DFT results

| formula | space group | system | theory | remark | result | observed |
|---|---|---|---|---|---|---|
| K2ZnCdF6 | P4/mmm | 1 + 1 superlattice | mBJ | doubtful | direction-averaged hole mass m_h (harmonic mean) 1.488 m_e | - |
| monoclinic Ta-Nb-Cr-Co compound TaNbCr₃Co | P2/c | 2 + 2 superlattice | SOGGA | - | electronic DOS in a window of about ±0.4 eV centered on the Fermi energy 1.319 states/eV per atom; spin polarization near E_F -0.57 %; largest atomic spin magnetic moment 0.387 μB | - |
| tetragonal Ta-Nb-W-Al compound TaNbWAl | P4mm | 3 + 3 superlattice | DFT (PBEsol) | - | calculated bandgap energy 0.00 eV | - |
| orthorhombic Cu-Ag-Sn compound Cu₃Ag₃Sn₂ | Pmm2 | 1 + 1 superlattice | AM05 | - | electronic DOS in a window of about ±0.4 eV centered on the Fermi energy 0.269 states/eV per atom | - |
| monoclinic CrVMoTaC₂ | Pm | 2 + 2 superlattice | DFT (PBEsol) | - | ΔH_f -0.37 eV per atom | - |
| orthorhombic Pb₂GaTlKCs | Pmm2 | 1 + 1 superlattice | hybrid DFT (HSE06) | - | calculated bandgap energy 0.00 eV | - |
| tetragonal Nb-Zn-Tl compound NbZn₂Tl | P4/mmm | - | revTPSS | doubtful: it includes the strain energy of another functional's geometry | ΔH_f 0.04 eV per atom | - |
| 2H-tantalum(IV) sulfide | - | - | r2SCAN+D3(BJ) | - | ΔH_f -1.28 eV per atom | formation enthalpy = -354 kJ/mol, or -1.223 eV/atom (powder, Kubaschewski's thermochemical tables) |
| cubic Pd-Ga compound PdGa | Pm3̄m | - | hybrid DFT (HSE06) | - | ΔH_f -0.75 eV per atom | PdGa (P213): formation enthalpy = -143.2 kJ/mol (powder, direct synthesis calorimetry) |
| MgZnS2 | P3m1 | 1 + 1 superlattice | DFT (r2SCAN) | - | electron band mass 0.22 m_e | - |
| trigonal strontium indium tin hydride (SrInSnH) | P3m1 | - | DFT (r2SCAN) | - | electron band mass 0.20 m_e | - |
| orthorhombic cesium copper silver iodide (Cs₃CuAgI) | Pmma | 2 + 2 superlattice | DFT (r2SCAN) | doubtful: the gap is so narrow that the bands may be inverted | electron band mass 0.39 m_e | - |
| trigonal Au-In-Bi compound Au₂In₂Bi | P3̄m1 | - | DFT (r2SCAN) | - | volume 25.2 A^3/atom | - |
| In2Ga2AsPSb2 | P2 | 1 + 1 superlattice | DFT (LDA) | - | ΔH_f -0.14 eV per atom | - |
| tetragonal strontium magnesium arsenide (SrMg₂As₂) | I4/mmm | - | DFT (r2SCAN) | - | direction-averaged hole mass m_h (harmonic mean) 0.435 m_e | - |
| tetragonal Rh-Cu-Ni compound Rh₈CuNi | P4/mmm | 1 + 1 superlattice | DFT (r2SCAN) | - | ΔH_f 0.04 eV per atom | - |
| tetragonal ordered Hf₀.₅Ti₀.₅Ag | P4mm | 1 + 1 superlattice | DFT (r2SCAN) | - | ΔH_f -0.06 eV per atom | - |
| monoclinic Cd₄Mg₂S₄TeSe | Cm | - | hybrid DFT (HSE06) | - | calculated bandgap energy 2.30 eV | - |
| Ta2AsP | Pmm2 | 2 + 2 superlattice | DFT (PBEsol) | - | volume 16.3 A^3/atom | - |
| MgSnSi2O6 | - | sheet | HSE06+D3 | - | calculated minimum direct energy gap 4.844 eV | - |
| cubic ordered Ta₀.₅Nb₀.₅V₂ | F4̄3m | - | PBEsol+DMFT | - | largest long-lived d-shell local moment in the paramagnetic state 0.232 μB; maximum equal-time d-shell moment 1.882 μB; quasiparticle mass enhancement 1/Z 1.189 | - |
| 1T-NbS2 | P-3m1 | - | rev-vdW-DF2 | - | volume 18.9 A^3/atom | - |
| SrCaMgH6 | P3m1 | 1 + 1 superlattice | DFT (LDA) | - | ΔH_f -0.58 eV per atom | - |
| orthorhombic Co₂WMoTi₂Nb₂ | Pma2 | 2 + 2 superlattice | DFT (LDA) | doubtful: it includes the strain energy of another functional's geometry | ΔH_f -0.15 eV per atom | - |